Calculated properties

Compound, Space group, System, Theory, Remark, Result, lab value
TiMoCoAl5, P4/mmm, -, GGA-PBE, -, lattice parameter a 3.744 Å; c 8.393 Å, -
Te4Se5, P1, -, GGA-PBEsol, -, lattice parameter a 6.868 Å; lattice parameter b 6.896 Å; c 6.918 Å, -
Y2Sc2InN5, C2/m, "C substituting for N (next to 2 In, 1 Sc and 3 Y), 1 in 15", GGA-PBE, -, "lattice parameter a 10.94 Å; lattice parameter b 3.344 Å; c 8.225 Å; ⟨d_NN⟩ (dopant site, 6-fold coordination) 2.391 Å; atomic volume change ΔΩ/Ω_0 0.849 %", -
MnMoO4, "P2/c, monoclinic", "Ta substitutional on Mo, 1 out of 4", LDA, not the ground state, "lattice parameter a 4.442 Å; lattice parameter b 5.416 Å; c 4.799 Å; ⟨d_NN⟩ (dopant site, 6-fold coordination) 1.975 Å; atomic volume change ΔΩ/Ω_0 1.011 %", -
SnSSe, "P3m1, trigonal", "Sb substitutional on Sn (next to 6 S), 1 out of 8", PBE+D3(BJ), -, "lattice parameter a 3.759 Å; c 11.76 Å; ⟨d_NN⟩ (dopant site, 6-fold coordination) 2.663 Å; atomic volume change ΔΩ/Ω_0 -0.050 %", -
BeO, "P42/mnm, tetragonal", -, GGA-PBEsol, -, lattice parameter a 4.608 Å; c 2.687 Å, "a = 4.75, c = 2.47 Å (diffraction)"
ordered AlP0.5Sb0.5, "P3m1, trigonal", -, GGA-PBEsol, -, lattice parameter a 4.095 Å; c 6.773 Å; D_calc 3.490 g cm⁻³; average nearest-neighbor distance ⟨d_NN⟩ 2.452 Å; P–neighbour distance averaged over the 4 closest atoms 2.438 Å, -
PtNi2CuAl6, "P3m1, trigonal", -, r²SCAN, -, lattice parameter a 4.099 Å; c 9.939 Å, -
InAlGa2O6, "P1, triclinic", -, r²SCAN, -, lattice parameter a 3.112 Å; lattice parameter b 5.900 Å; c 6.632 Å, -
Ni3InBi, "P-6m2, hexagonal", "Cd substitutional on In, 1 out of 6", GGA-PBE, -, "lattice parameter a 4.324 Å; c 5.202 Å; ⟨d_NN⟩ (dopant site, 8-fold coordination) 2.796 Å; atomic volume change ΔΩ/Ω_0 -0.006 %", -
roquesite (CuInS2), -, -, GGA-PBEsol, -, lattice parameter a 5.484 Å; c 11.05 Å; D_calc 4.845 g cm⁻³; average nearest-neighbor distance ⟨d_NN⟩ 2.334 Å; shortest interatomic distance d_min 2.284 Å, "a = 5.528, c = 11.08 Å (chalcopyrite, 298 K), density = 4.75 g/cm³ (chalcopyrite)"
ordered Ge0.5Si2.5N4, "I-4, tetragonal", -, GGA-PBEsol, -, lattice parameter a 6.500 Å; c 6.547 Å, -
WMoN2, Pmc21, "Ti substituting for Mo, 1 in 8", r²SCAN, -, "lattice parameter a 2.851 Å; lattice parameter b 5.001 Å; c 5.655 Å; ⟨d_NN⟩ (dopant site, 6-fold coordination) 2.177 Å; atomic volume change ΔΩ/Ω_0 -0.367 %", -
InScZnO4, "R3m, rhombohedral", -, LDA, -, lattice parameter a 3.361 Å; c 26.04 Å, -
PbSn2SSe2, P-3m1, -, GGA-PBEsol, -, lattice parameter a 4.188 Å; c 10.27 Å, -
HgZn5S3Se3, "P3m1, trigonal", -, GGA-PBEsol, -, lattice parameter a 3.945 Å; c 19.42 Å, -
wurtzite ZnS, "P63mc, hexagonal", -, GGA-PBE, -, lattice parameter a 3.845 Å; c 6.306 Å, "a = 3.82, c = 6.25 Å (wurtzite)"
TaNbO5, "Pmn21, orthorhombic", -, LDA, -, lattice parameter a 3.811 Å; lattice parameter b 3.868 Å; c 12.90 Å, -
ordered GaP0.5Sb0.5, "R3m, rhombohedral", -, LDA, -, lattice parameter a 4.050 Å; c 19.93 Å; D_calc 5.141 g cm⁻³; average nearest-neighbor distance ⟨d_NN⟩ 2.411 Å; shortest interatomic distance d_min 2.331 Å, -
ordered Sn0.5Ge0.25Si0.25, "P3m1, trigonal", "Ga substitutional on Si (next to 1 Si and 3 Sn), 25% Ga-doped", GGA-PBEsol, -, "lattice parameter a 4.236 Å; c 14.32 Å; ⟨d_NN⟩ (dopant site, 4-fold coordination) 2.590 Å; atomic volume change ΔΩ/Ω_0 0.610 %", -
InGaAl2N4, "Pm, monoclinic", -, GGA-PBE, -, lattice parameter a 5.641 Å; lattice parameter b 3.245 Å; c 5.659 Å, -
Ge2Si3, Cm, -, GGA-PBEsol, -, lattice parameter a 6.778 Å; lattice parameter b 3.912 Å; c 16.12 Å, -
Hf3S2Se3Te, P3m1, "Sb substituting for S (site 2 of 2), 1 in 8", PBE+D3(BJ), -, "lattice parameter a 3.694 Å; c 18.31 Å; ⟨d_NN⟩ (dopant site, 3-fold coordination) 2.881 Å; atomic volume change ΔΩ/Ω_0 0.473 %", -
ordered W0.75Mo0.25Si2, "Immm, orthorhombic", -, GGA-PBE, -, lattice parameter a 4.565 Å; lattice parameter b 7.866 Å; c 9.128 Å; D_calc 8.837 g cm⁻³; average nearest-neighbor distance ⟨d_NN⟩ 2.607 Å; shortest interatomic distance d_min 2.595 Å, -
Y2AlSi2, "Immm, orthorhombic", "Ga substitutional on Si, 6.25% Ga-doped", r²SCAN, -, "lattice parameter a 4.088 Å; lattice parameter b 5.708 Å; c 8.767 Å; ⟨d_NN⟩ (dopant site, 3-fold coordination) 2.559 Å; atomic volume change ΔΩ/Ω_0 0.419 %", -
ordered Sc0.75In0.25N, "Pm-3m, cubic", -, LDA, -, lattice parameter a 4.479 Å, -
W2Mo2SSe7, "P3m1, trigonal", -, PBE+D3(BJ), -, lattice parameter a 3.263 Å; c 25.34 Å, -
Ga7AlAs8, Pm, "Te substituting for As (site 1 of 6), 1 in 16", r²SCAN, -, "lattice parameter a 6.626 Å; lattice parameter b 8.085 Å; c 6.961 Å; ⟨d_NN⟩ (dopant site, 4-fold coordination) 2.696 Å; atomic volume change ΔΩ/Ω_0 2.381 %", -
Al2Se2ClBr, Pmm2, "Te substituting for Br, under -1.2% of biaxial strain in the (001) plane (on the ordered crystal's own axes), 1 in 4", PBE+D3(BJ), -, "lattice parameter a 3.487 Å; lattice parameter b 5.110 Å; c 7.634 Å; ⟨d_NN⟩ (dopant site, 2-fold coordination) 2.620 Å; atomic volume change ΔΩ/Ω_0 1.815 %", -
ordered Cd0.5Mg0.5S, "P3m1, trigonal", -, GGA-PBEsol, -, lattice parameter a 4.076 Å; c 6.578 Å, -
PbZnS2, R3m, -, r²SCAN, -, lattice parameter a 3.894 Å; c 22.05 Å; D_calc 5.794 g cm⁻³; average nearest-neighbor distance ⟨d_NN⟩ 2.459 Å; shortest interatomic distance d_min 2.365 Å, -
BaCaTi2O6, "Amm2, orthorhombic", "N substitutional on O (3-fold site), 1 out of 18", GGA-PBEsol, -, "lattice parameter a 7.823 Å; lattice parameter b 5.571 Å; c 5.581 Å; ⟨d_NN⟩ (dopant site, 2-fold coordination) 1.914 Å; atomic volume change ΔΩ/Ω_0 0.432 %", -